- In2AlAs2Sb (Imm2, #44): DFT (r2SCAN) cell volume per atom 28.7 Å³/atom
- As2AlB3N6 (P3m1): DFT-LDA cell volume per atom 10.5 Å³/atom
- Li2Zn (I4/mmm): PET-OMAD-S (machine-learned potential) cell volume per atom 15.8 Å³/atom
- ordered Mg0.8Zn0.2O (I4/mmm, #139): MACE-MPA-0 (machine-learned potential) cell volume per atom 9.8 Å³/atom
- post-perovskite calcium ruthenium trioxide: DFT-LDA cell volume per atom 10.7 Å³/atom; vs lab value: CaRuO3 (Pnma): volume = 11.29 Å³/atom (diffraction)
- Pt3SSe4Te (Cm, #8): PBE+D3(BJ) cell volume per atom 21.1 Å³/atom
- Na2VAlO4 (C2/m), no spin: DFT (PBE) cell volume per atom 10.1 Å³/atom
- Ta3Ru2 (P4/mmm, #123), pressurized to 1.5 GPa: SevenNet-l3i5 (machine-learned potential) cell volume per atom 16.4 Å³/atom
- Li2TeO3 (Cc), +1% biaxial strain in the (100) plane: PET-OMat-S (machine-learned potential) cell volume per atom 13.1 Å³/atom; vs lab value: unstrained Li2TeO3 (C2/m): volume = 27.53 Å³/atom (diffraction)
- Sr2TiNbO6 (P4/mmm): DFT (PBEsol) cell volume per atom 12.4 Å³/atom
- ordered BaZr0.5Ti0.5O3 (Amm2, #38): PET-OMat-S (machine-learned potential) cell volume per atom 14.5 Å³/atom
- ZrVRe (Imma): DFT (PBE) cell volume per atom 17.1 Å³/atom
- CaPb2Zr3O9 (P4mm, #99), -0.5% (001) biaxial strain: PET-MAD-S 1.6 (machine-learned potential) cell volume per atom 14.4 Å³/atom
- GeSi5 (Pmma, #51), -0.8% [010] uniaxial strain: DFT (r2SCAN) cell volume per atom 20.4 Å³/atom
- SrCoSi2O6 (C2/c): PBE+U cell volume per atom 11.9 Å³/atom
- KSbSe2 (P2/c, #13), +1.5% [001] uniaxial strain: PET-OMat-S (machine-learned potential) cell volume per atom 35.0 Å³/atom; vs lab value: unstrained KSbSe2 (P-1): volume = 30.48 Å³/atom (diffraction)
- ThGeO4 (I41/amd), -3% uniaxial strain along [100]: DFT (r2SCAN) cell volume per atom 14.1 Å³/atom; vs lab value: unstrained ThGeO4 (I41/amd): volume = 14.24 Å³/atom (diffraction)
- CsRb2MnF7 (P4/mbm, #127): PBE+U cell volume per atom 19.1 Å³/atom
- PtSnWSe6 (P3m1, #156), pressurized to 1 GPa: rev-vdW-DF2 cell volume per atom 22.3 Å³/atom
- Nb3CS2 (P-3m1): PET-OMat-S (machine-learned potential) cell volume per atom 14.8 Å³/atom
- Rb2SnBr3I3 (Fmm2, #42): DFT-LDA cell volume per atom 35.1 Å³/atom
- Cd6S3Se2Te (P31m, #157), -3% [1-100] uniaxial strain: DFT-LDA cell volume per atom 26.6 Å³/atom
- LaYO3 (P-3m1), +1.5% biaxial strain in the (0001) plane: DFT (PBEsol) cell volume per atom 14.8 Å³/atom
- cubic perovskite cesium germanium bromide: PBEsol+D3 cell volume per atom 32.2 Å³/atom